According to vdW-DF3-opt1, SrCa2YPd (space group P2/m) has a density of states within about 0.4 eV of the Fermi level of 0.906 states/eV per atom.

According to rev-vdW-DF2, Ag2SeS3Ta2O14 (space group Pm, no. 6) (remark: doubtful) has a hole mass (harmonic mean over directions) of 4.024 m_e.

At the MACE-MPA-0 (machine-learned potential) level, Ir3Rh5 (space group P4/mmm) shows a lowest optical phonon at the zone centre (negative if imaginary) of 69.61 cm⁻¹.

According to GGA-PBEsol, In2Ga2PSb3 (space group Amm2, no. 38) has an energy of formation of -0.08 eV per atom.

At the GGA-PBEsol level, Sn on the As site (site 2 of 6) in In6AlAs6Sb (space group Cm, no. 8) (1 in 18) shows a computed gap between filled and empty levels of 0.000 eV.

At the LDA+U level, Fe on the W site in scheelite-type CaWO4 (25% Fe) shows a net spin moment of the cell of 1.999 μB and a largest spin moment on one atom of 1.494 μB.

At the HSE06+D3(BJ) level, SnPtSe4 (space group P-3m1, no. 164) shows a density of states within about 0.4 eV of the Fermi level of 0.101 states/eV per atom.

According to HSE06 hybrid DFT, hexagonal perovskite CsVCl3 (remark: not the ground state) has a lattice constant a of 7.361 Å, a lattice constant c of 6.263 Å, a density of 3.280 g/cm³, a mean distance to the nearest neighbour of 2.737 Å and a shortest distance between two atoms of 2.501 Å. Experimentally, it has a = 7.228, c = 6.03 Å (diffraction).

At the PET-MAD-S 1.6 (machine-learned potential) level, AgSbS (space group Pnma, no. 62) shows a shear modulus (Hill average) of 8.78 GPa, a Young's modulus (Hill average) of 24.64 GPa, a Poisson's ratio (Hill average) of 0.404, a longitudinal speed of sound in a polycrystal of 3.183 km/s, a transverse speed of sound in a polycrystal of 1.278 km/s and an elastic Debye temperature of 143.7 K.

According to r2SCAN meta-GGA, Pt substituting for Ru in MgSc3Ru2 (space group P4/mmm) (1 in 8) has a substitution energy of -1.55 eV.

At the r2SCAN+rVV10 level, GeO (space group Pmn21, no. 31) shows a volume of 15.3 Å³ per atom.

According to HSE06 hybrid DFT, HfTa5Ag2 (space group P-4m2, no. 115) has a density of states within about 0.4 eV of the Fermi level of 0.830 states/eV per atom.